Q: What does DFT-HSE06 give for tetragonal gallium(II) telluride (GaTe) in I4/mcm?
A: The calculated smallest direct gap is 0.40 eV.
Experimentally, GaTe (P63/mmc) has a smallest direct gap of 1.45 eV (film, optical transmission).

Task: estimate the DFT-r2SCAN result for the (210) cubic Ru2Si surface in Fm-3m.
Answer: surface energy 1.8 J/m²

Q: What does DFT-r2SCAN give for monoclinic BaCaInTe4Y in P2/m?
A: The modulus of rigidity (G) is 19 GPa and the E-modulus is 49 GPa.

Q: What does r²SCAN with independent particles and HSE06's gap, where absorption reaches 1 per μm give for hexagonal LaO6Ta3 in P6322 (gap: HSE06, wavelength: 589, thickness: 500) (remark: by direct transitions alone, 0.51 eV above the indirect gap)?
A: The absorption onset (α = 1 μm⁻¹) is 2.63 eV.

Task: estimate the r²SCAN+rVV10 result for the (015) orthorhombic CY3 surface in Immm.
Answer: surface energy 1.1 J/m²

Q: What does DFT-r2SCAN give for tetragonal Ag4Pt2Zn in I4/mmm?
A: The rms Fermi velocity is 11.37 10⁵ m/s, the unscreened plasma frequency along a is 7.72 eV, the unscreened plasma frequency along b is 7.72 eV and the Drude plasma frequency for E ∥ c is 7.44 eV.

Q: What does r²SCAN+U give for orthorhombic FeNb2O12Ti3 in Cmmm?
A: The density is 4.85 g/cm^3 and the ΔE vs. competing phases is 34 meV per atom.

Q: What does r²SCAN+rVV10 give for YCu2ScTe4 in P2/m?
A: The density is 5.98 g/cm^3, the ΔE vs. competing phases is 29 meV per atom and the crystal binding energy relative to isolated atoms is 4.33 eV per atom.

Task: estimate the DFT-r2SCAN result for ZnPbP8 in P4/nmm (temperature: 600, doping: 19).
Answer: complexity factor at 600 K under 10¹⁹ cm⁻³ electron doping 1.7, n-type power factor anisotropy at 600 K (best-axis peak over worst-axis value at the same doping) 1.8, p-type complexity factor N_v*K* at 600 K and p = 10¹⁹ cm⁻³ 5.4, ratio of the maximum p-type power factor along the best axis to the worst-axis power factor at the same carrier concentration and 600 K 2.0 and dual-sign Seebeck coefficient at 600 K -56 uV/K

Q: What does DFT-r2SCAN give for CrTi2VO5N in P1?
A: The enthalpy of formation is -2.6 eV per atom.

Task: estimate the DFT-r2SCAN result for cubic MoTcV2 in Fm-3m (spin-orbit: if heavy).
Answer: r2SCAN resistivity of a square wire of width 8 nm at 300 K, including any spin-orbit correction 15.2 uOhm cm

Q: What does DD-r²SCANH give for monoclinic NaPS2 in Cc?
A: The minimum direct energy gap less the fundamental gap with the dielectric-dependent hybrid DD-r²SCANH is 0.01 eV.